We ran PET-OMAD-S (machine-learned potential) on Zr2S (P6_3/mmc) (+1.5% uniaxial strain along [0001]) (remark: without LO-TO splitting) and found that its highest zone-center phonon frequency is 318 cm-1.

We ran PET-OMat-S (machine-learned potential) on Ti2TaC3 (P-3m1) (remark: without LO-TO splitting) and found that its highest zone-center phonon frequency is 657 cm-1.

We ran r²SCAN+D3(BJ) on ordered Ge0.5Sn0.5S1.5Se0.5 (Pm) (remark: without LO-TO splitting) and found that its highest zone-center phonon frequency is 356 cm-1.

We ran SevenNet-0 (machine-learned potential) on TiCu2Ga (F-43m) (remark: without LO-TO splitting) and found that its highest zone-center phonon frequency is 200 cm-1.

When CuGa2AsS2 (I-4m2) (+2% uniaxial strain along [100], other dimensions held) is calculated with r2SCAN (remark: without LO-TO splitting), the highest zone-center phonon frequency is 340 cm-1.

We ran r2SCAN on orthorhombic Bi2SiO5 (Cmc2_1) (-0.5% biaxial strain in the (100) plane) (remark: without LO-TO splitting) and found that its highest zone-center phonon frequency is 1039 cm-1.

When Rb2GaF5 (P4/mmm) is calculated with PBEsol (remark: without LO-TO splitting), the highest zone-center phonon frequency is 501 cm-1.

When SnV3C2Ge2 (Pmm2) is calculated with PBEsol (remark: without LO-TO splitting), the highest zone-center phonon frequency is 701 cm-1.

We ran MACE-MPA-0 (machine-learned potential) on MnAu5 (P-62m) (at 9 GPa) (remark: without LO-TO splitting) and found that its highest zone-center phonon frequency is 172 cm-1.

When BaHfSb2 (R-3m) is calculated with PET-OMat-S (machine-learned potential) (remark: without LO-TO splitting), the highest zone-center phonon frequency is 136 cm-1.

When Hf4AgGa (I422) is calculated with PBEsol (remark: without LO-TO splitting), the highest zone-center phonon frequency is 279 cm-1.

When BaGeO3 (R-3) (-0.5% biaxial strain in the (11-20) plane) is calculated with r2SCAN (remark: without LO-TO splitting), the highest zone-center phonon frequency is 697 cm-1.

When MgCd2S3 (P-3m1) (-0.5% biaxial strain in the (0001) plane) is calculated with PBEsol (remark: without LO-TO splitting), the highest zone-center phonon frequency is 319 cm-1.

We ran r²SCAN+D3(BJ) on ZnAl2O4 spinel (Fd-3m) (-2.25% uniaxial strain along [111], other dimensions held) (remark: without LO-TO splitting) and found that its highest zone-center phonon frequency is 812 cm-1. Experimentally, unstrained ZnAl2O4 (Fd-3m) has a highest zone-centre phonon of 758 cm⁻¹ (single crystal, Raman).

We ran HSE06 on LaYCo2Ge2Si4 (Amm2) (remark: without LO-TO splitting) and found that its highest zone-center phonon frequency is 409 cm-1.

We ran HSE06 on Ni2In3 (P-3m1) (+1.6% uniaxial strain along [11-20]) (remark: without LO-TO splitting) and found that its highest zone-center phonon frequency is 213 cm-1.

We ran r2SCAN on SrPbCl4 (P4/mmm) (remark: without LO-TO splitting) and found that its highest zone-center phonon frequency is 210 cm-1.

We ran PBEsol on ordered PbS0.25Se0.75 (R3m) (remark: without LO-TO splitting) and found that its highest zone-center phonon frequency is 233 cm-1.

We ran PET-OMat-S (machine-learned potential) on PtPdSn (C2/m) (remark: without LO-TO splitting) and found that its highest zone-center phonon frequency is 160 cm-1.

We ran PBEsol on B7P2As3Sb2 (R3m) (remark: without LO-TO splitting) and found that its highest zone-center phonon frequency is 780 cm-1.

We ran PBEsol on ordered Sn0.25Si0.75 (P3m1) (-2% uniaxial strain along [0001]) (remark: without LO-TO splitting) and found that its highest zone-center phonon frequency is 470 cm-1.

When Sr2PdPt (R3m) is calculated with PBEsol (remark: without LO-TO splitting), the highest zone-center phonon frequency is 200 cm-1.

We ran r2SCAN on Be2PdO4 (Cmmm) (remark: without LO-TO splitting) and found that its highest zone-center phonon frequency is 744 cm-1.

When Mg4RhCu (I422) (+6.75% shear strain between [110] and [001]) is calculated with r2SCAN (remark: without LO-TO splitting), the highest zone-center phonon frequency is 305 cm-1.

We ran r2SCAN on Mg8SeSTe6 (Pm) (-2% uniaxial strain along [010]) (remark: without LO-TO splitting) and found that its highest zone-center phonon frequency is 316 cm-1.

When Pt2Te (P6_3/mmc) (+4.5% uniaxial strain along [1-100], other dimensions held) is calculated with CHGNet 0.3.0 (machine-learned potential) (remark: without LO-TO splitting), the highest zone-center phonon frequency is 133 cm-1.

We ran WC on Ca2MgNSb (P4/mmm) (remark: without LO-TO splitting) and found that its highest zone-center phonon frequency is 448 cm-1.

We ran BEEF-vdW on CsCdYF6 (P312) (remark: without LO-TO splitting) and found that its highest zone-center phonon frequency is 426 cm-1.

When RhIn2 (Cmc21) (+1.5% uniaxial strain along [001]) is calculated with MACE-MPA-0 (machine-learned potential) (remark: without LO-TO splitting), the highest zone-center phonon frequency is 192 cm-1.

We ran HSE06 on Al4Ga (I4/m) (on the lattice of Al4Si) (remark: without LO-TO splitting) and found that its highest zone-center phonon frequency is 309 cm-1.

We ran CHGNet 0.3.0 (machine-learned potential) on Si3C (P-3m1) (+3% uniaxial strain along [11-20]) (remark: doubtful: it relaxed to a cell whose proportions differ from the given one's by over 8%; without LO-TO splitting) and found that its highest zone-center phonon frequency is 694 cm-1.

When NiBi2 (C2/m) (at 1 GPa) is calculated with r2SCAN (remark: without LO-TO splitting), the highest zone-center phonon frequency is 214 cm-1.